DFT results

[DFT (PBEsol)] Ba2FeNbO6 [P4/mmm], started as Cm: net magnetization = 0.38 μB/atom
[r2SCAN meta-GGA] platinum dibismuthide (PtBi₂) [C2/m]: Debye temperature from elastic constants = 100.7 K [lab value: PtBi2 (cubic beta phase, Pa-3): Debye temperature 199 K (single crystal, calorimetric, relaxation calorimetry)]
[PET-OMat-S (machine-learned potential)] AlFeMnMo [F4̄3m]: longitudinal sound velocity vl (polycrystalline) = 7.021 km/s, transverse acoustic velocity vT in polycrystalline form = 3.845 km/s, Debye temperature from elastic constants = 549.8 K
[DFT-LDA] ReSnTe₄ [P2/m]: density of states within about 0.2 eV of the Fermi energy = 0.526 states/eV per atom
[TASK] C₁₇H₂₂B₁₀ [P1̄], under 2 GPa: directional harmonic mean hole mass ⟨1/mh*⟩⁻¹ = 3.713 m₀
[DFT (PBEsol)] CoFe₂Pt₃ [Cmmm], under 20 GPa: net magnetization = 1.40 μB/atom
[EAM (force field)] Pd3Cu4 [Immm] (remark: doubtful: it relaxed to a cell whose proportions differ from the given one's by over 8%): isotropic shear modulus μ (Hill approximation) = 35.88 GPa, E_Hill = 99.21 GPa, ν (Hill average) = 0.383, longitudinal sound velocity vl (polycrystalline) = 4.288 km/s, transverse acoustic velocity vT in polycrystalline form = 1.870 km/s, Debye temperature from elastic constants = 265.6 K
[r2SCAN+SOC] HfZr3Sn2As2 [P3m1]: formation enthalpy = -0.86 eV/atom
[OFR2] MnPd₈ [I4/mmm], antiferromagnetic order between adjacent (101) planes: density of states within about 0.4 eV of the Fermi energy = 1.230 states/eV per atom, highest spin moment of any atom = 3.941 μ_B
[evGW@r2SCAN] Al₄SSe₄Te [Pmm2]: computed band gap = 4.13 eV
[AM05] CsI₃Li₂ [P4̄m2] (remark: doubtful): directional harmonic mean hole mass ⟨1/mh*⟩⁻¹ = 1.820 m₀
[DFT (PBEsol)] KBaHgSb [P4/nmm]: onset energy of strong light absorption (abs. coeff. 10/μm) = 1.028 eV, reflectivity at 589 nm = 55.65 %, RI at 589 nm = 3.347, RI at 193 nm = 0.964, imaginary part of the refractive index at 193 nm = 1.728
[HSE06 hybrid DFT] W4Mo3 [R-3m] (remark: without LO-TO splitting): ω_max(Γ) = 236 cm⁻¹
[HSE12] scrutinyite (plumbic oxide), ε = -2.4% along [100], all other strain components zero: computed minimum vertical band gap = 0.627 eV
[HSE06+BSE] Ba2LaTaO6 [C2/m] (remark: doubtful): binding energy Eb of the lowest-energy direct exciton = 0.614 eV, refractive index n at 589 nm with electron-hole interaction = 2.187
[DFT (PBEsol)] As₃Ga₃InSb [P1]: lowest q = 0 optical phonon frequency ν_opt (minus sign if imaginary) = 43.36 cm⁻¹